Calculated properties

Crystal; Space group; System; Method; Remark; Theoretical band gap [eV]; experiment
chalcopyrite copper gallium ditelluride; I-42d; -; CAM-B3LYP; -; 3.57; band gap 1.23 eV (chalcopyrite)
xenon (Xe); Im-3m; at 3 gigapascals; HSE06+D3; -; 7.59; Xe (solid) at ambient pressure: band gap 9.3 eV (direct)
Ga2Ni2Sr; I4/mmm; keeping the SrNi2Si2 lattice; HSE06; -; 0.00; -
rubidium calcium hydride (RbCaH3); Pm-3m; (001) biaxial strain, ε = +2.4%; GW (G0W0 from PBE); -; 5.77; -
ZnAl4Sb4S; R3m; on the lattice of ZnAl4As4S; HSE06; -; 0.81; -
HgSTe3Zn3; R3m; (0001) biaxial strain, ε = +0.75%; HSE06; -; 0.59; -
CaCl4Sn; C2/m; (100) biaxial strain, ε = +1.2%; MS1; -; 3.22; -
AlN4Sc2Y; Cm; -; r²SCAN+rVV10; -; 0.77; -
GeSr2Te4; P2_1/m; keeping the Ba2GeTe4 lattice; HSE06; -; 1.00; -
MoWRu2Ni4Si10; C2; -; PBEsol; -; 0.00; -
Ba3Cu; Cmmm; keeping the Ba3Ni lattice; r²SCAN+rVV10; -; 0.00; -
Pd3Cu3Au2; Cmmm; -; LAK; -; 0.00; -
Co6IrNi5; Cmmm; +1.5% axial strain in the [001] direction; HISS; -; 0.00; -
Br6CaK2Pb; Fm-3m; -; MGGAC; -; 4.66; -
Cu2Ga4VZr; P4mm; +3% axial strain in the [100] direction; HSE06; -; 0.00; -
CaRuO3; P63/mmc; -; HSE06; -; 0.00; CaRuO3 (Pnma): band gap 0 eV (a metal, no gap)
Zr2Ti2C3; C2/m; +4.5% shear strain between [001] and [010]; r2SCAN; -; 0.00; -
iridium(IV) selenide (IrSe2); R-3m; -; rev-vdW-DF2; -; 0.00; IrSe2 (orthorhombic, Pnma): optical gap 1.0 eV (polycrystal, p-type, approximate value)
PuRh3; Pm-3m; (110) biaxial strain, ε = +1%; HSE06; -; 0.00; unstrained PuRh3 (AuCu3 type, Pm-3m): band gap 0 eV (metallic, no gap)
Cr3NNi; P-4m2; keeping the Cr3PtN lattice; OFR2; -; 0.00; -
C2Si7Sn; Cm; (001) biaxial strain, ε = +0.8%; HSE06; doubtful; 0.33; -
C5MoSi3Ta; P3m1; -; r2SCAN; -; 0.00; -
BNi4Y; P6/mmm; at 2.5 gigapascals; vdW-DF2; -; 0.00; BNi4Y (P6/mmm) at ambient pressure: band gap 0 eV (a metal, no gap)
TaTcIrGa; P42/mmc; on the lattice of TaTcIrAl; HSE06; -; 0.00; -